GW (G0W0@PBE) gives zinc-blende GeC in F-43m (+3% biaxial strain in the (001) plane) a computed bandgap energy of 1.71 eV.

rev-vdW-DF2 gives SnPbSeTe in Pmn21 (under an applied pressure of 1.5 GPa) a harmonic average of the effective mass of holes over crystal directions of 0.247 m₀.

DFT (PBEsol) predicts that ScV3As5 in P-62m (under an applied pressure of 6 GPa) has a relative volume change of -7.327 %.

r2SCAN meta-GGA predicts that Si2C3 in R3m (under an applied pressure of 9 GPa) has a computed bandgap energy of 0.00 eV.

DFT-LDA gives Fe2CoPd3Ni2 in Pmmm ((100) in-plane biaxial strain of -1.5%) a net magnetization of 1.22 μB/atom.

DFT-LDA predicts that SiGe in P3m1 has a computed Eg (direct) of 1.008 eV.

MS2 gives Mo2Fe2NiSi4 in P3m1 a density of states within about 0.2 eV of the Fermi energy of 0.807 states/eV per atom.

DFT (PBEsol) predicts that ScAlO3 in C2/m has a mean Al-site bond distance (CN = 4) of 1.787 Å.

Experiment gives unstrained CsAgF3 (I4/mcm) a = 6.489, c = 8.52 Å (powder, X-ray diffraction). r2SCAN meta-GGA gives CsAgF3 in I4/mcm (-1.2% biaxial strain in the (100) plane) a c-axis length of 8.624 Å, a mass density of 5.718 g/cm3, a nearest-neighbor distance averaged over all atoms of 2.315 Å, a minimum first-shell coordination distance d_min of Ag of 2.102 Å, a maximum distance from Ag to its first-shell neighbors of 2.156 Å and a lattice strain Δd/d0 of the (100) planes of 1.418 %.

DFT (PBE) predicts that SbAlPAs in Pmm2 has a mean atomic volume of 26.7 Å3/atom.

DFT (PBEsol) gives RbOs2O6 in Fd-3m (+1.5% uniaxial strain along [001]) a density of states within about 0.4 eV of the Fermi energy of 0.620 states/eV per atom, a ΔE vs. the undeformed cell of 1.657 meV/atom and a uniaxial stress (tension positive) of 2.635 GPa.

PBE+D3(BJ) gives Ti2Sn3S10 in C2/m (+1.5% axial strain in the [010] direction) a ΔE vs. the undeformed cell of 1.734 meV/atom and a uniaxial stress (tension positive) of 1.816 GPa.

Measurements on MgO (Fm-3m) find a formation enthalpy of -601.7 kJ/mol (298.15 K, coarse-grained). r2SCAN meta-GGA gives MgO in F-43m a ΔEf of -2.82 eV atom⁻¹.

r2SCAN meta-GGA predicts that Hf3NbO8 in Cmmm has a mean atomic volume of 10.5 Å3/atom.

PBEsol+D3(BJ) gives MgCdHgSe3 in P3m1 ((11-20) in-plane biaxial strain of +0.8%) a harmonic average of the effective mass of holes over crystal directions of 0.140 m₀.

HSE06@PBE gives α-Hg2MoO4 (+2.4% [001] uniaxial strain, lateral dimensions fixed) a computed Eg (direct) of 2.732 eV.

DFT (PBEsol) gives HfO2 in P42/nmc a conduction-band effective mass of 0.84 m₀.

DFT (PBE) predicts that HfZr2Ti2N5 in R3m (-1.5% biaxial strain in the (0001) plane) has a density of states within about 0.2 eV of the Fermi energy of 0.350 states/eV per atom.

PET-OMat-S (machine-learned potential) gives EuAl4 in I4/mmm a mean atomic volume of 21.3 Å3/atom.

HSE06 hybrid DFT predicts that HfRuN2 in P4/mmm (remark: doubtful: the k-mesh, or the interpolation on it, may be too coarse) has a net magnetization of 0.10 μB/atom.

In experiments on unstrained CsCuBr3 (C2221), the volume is 30.98 Å³/atom (diffraction). PET-OMAD-S (machine-learned potential) gives CsCuBr3 in C2221 (-0.5% biaxial strain in the (010) plane) a mean atomic volume of 29.1 Å3/atom.

DFT (PBEsol) gives Pt2NCl in P-4m2 a C44 of 19.27 GPa, an isotropic Poisson ratio (VRH) of 0.409, a longitudinal acoustic velocity (polycrystalline average) of 3.925 km s⁻¹, an aggregate shear-wave velocity VS of 1.540 km s⁻¹ and a ΘD (elastic) of 210.7 K.

DFT-LDA predicts that KLaHfZrO6 in I-4 (remark: doubtful: it includes the strain energy of another functional's geometry) has a ΔEf of -3.60 eV atom⁻¹.

MACE-MPA-0 (machine-learned potential) predicts that Sr2SnTiO6 in I4/m (remark: without LO-TO splitting) has a maximum zone-center phonon frequency (no LO-TO splitting) of 743 1/cm.

GFN1-xTB (tight binding) gives InGa2P3 in I-4m2 (-2.4% uniaxial strain along [100]) a mean atomic volume of 23.2 Å3/atom.

SevenNet-l3i5 (machine-learned potential) gives CoPtNi2Si4 in Pm a G_Hill of 50.13 GPa, a modulus of elasticity (Hill average) of 136.6 GPa, an isotropic Poisson ratio (VRH) of 0.362, a longitudinal acoustic velocity (polycrystalline average) of 5.440 km s⁻¹, an aggregate shear-wave velocity VS of 2.530 km s⁻¹ and a ΘD (elastic) of 362.4 K.

HSE06 hybrid DFT predicts that CuIn2O4 in Fd-3m has a computed bandgap energy of 0.00 eV.

DFT (PBEsol) predicts that FePt2 in I4/mmm has a net magnetization of 1.20 μB/atom.

CHGNet 0.3.0 (machine-learned potential) predicts that V3RuCo2Si3 in Imm2 ((001) in-plane biaxial strain of +1.2%) has a mean atomic volume of 14.9 Å3/atom.

DFT (PBEsol) gives GaBPAs in R3m a mean atomic volume of 16.8 Å3/atom.

DFT (PBEsol) predicts that Ta3VC4 in P21/m ((001) in-plane biaxial strain of -2%) has a mean atomic volume of 10.2 Å3/atom.

Measurements on LuIn3 (Pm-3m) find a volume of 23.59 Å³/atom (diffraction). r2SCAN meta-GGA predicts that LuIn3 in Pm-3m has a mean atomic volume of 23.8 Å3/atom.